First-principles data

Task: estimate the GGA-PBEsol result for CdZnSiTe4 (Aem2).
Answer: electron effective mass 0.68 mₑ

Q: What does r²SCAN give for calcite-type strontium carbonate (under uniaxial strain of +3% in the [1-100] direction)?
A: The a is 5.323 Å, the c lattice constant is 18.14 Å, the ρ is 3.380 g/cm3, the average nearest-neighbor distance ⟨d_NN⟩ is 1.539 Å, the shortest C–X distance (X in the first shell) is 1.293 Å and the d_max from C to its first coordination shell is 1.294 Å.
Experimentally, unstrained SrCO3 (strontianite, Pnma) has a density of 3.7 g/cm³.

Task: estimate the EAM (force field) result for Ti3TaCo12 (R-3m).
Answer: K_0 167 GPa

Task: estimate the LDA result for ZrSnC2 (P-4m2) (remark: doubtful: the gap is so narrow that the bands may be inverted).
Answer: electron effective mass 0.30 mₑ

Q: What does r²SCAN give for SiC (carborundum) (Cm)?
A: The ρ is 3.127 g/cm3, the average nearest-neighbor distance ⟨d_NN⟩ is 1.806 Å, the a is 16.47 Å, the b is 3.019 Å, the c lattice constant is 4.435 Å and the angle β between the conventional lattice vectors a and c is 105.1 deg.
When SiC (α (hexagonal), P63mc) is measured, the density is 3.21 g/cm³.

Q: What does PET-OMat-S (machine-learned potential) give for Ni2AgAl (Fm-3m) (lattice parameters set to Ni2GaAl values) (remark: without LO-TO splitting)?
A: The highest-frequency Γ mode without LO–TO splitting is 308 cm⁻¹.

Q: What does GGA-PBEsol give for Ni3Au3Sn2 (R-3m)?
A: The DOS within ~0.2 eV of E_F is 0.458 states/eV per atom.

Q: What does LDA give for NbAs (I41md)?
A: The ρ is 8.246 g/cm3, the average nearest-neighbor distance ⟨d_NN⟩ is 2.591 Å, the a is 3.423 Å, the c lattice constant is 11.54 Å and the mean Nb-site bond distance (CN = 6) is 2.594 Å.
Measurements on NbAs (I41md) find a density of 7.93 g/cm³ (tetragonal) and a = 3.452, c = 11.68 Å (diffraction).

Task: estimate the GGA-PBE result for Ag5CuSn2 (Pmm2) (+3% uniaxial strain along [100]).
Answer: average volume per atom 18.8 Å3/atom

Task: estimate the optB88-vdW result for In2CO (P3m1).
Answer: lowest ω_opt(Γ) (< 0 if imaginary) 72.17 cm⁻¹

Task: estimate the GGA-PBE result for LaYAl2O6 (P4/mmm) (+3% biaxial strain in the (001) plane, other dimensions held).
Answer: average nearest-neighbor distance ⟨d_NN⟩ 2.071 Å, shortest O–X distance (X in the first shell) 1.882 Å and d_max from O to its first coordination shell 1.943 Å

Q: What does optB88-vdW give for Hf3CoPd2Ge3 (Amm2) (lattice parameters set to Ti3CoPd2Ge3 values)?
A: The DOS within ~0.2 eV of E_F is 0.561 states/eV per atom.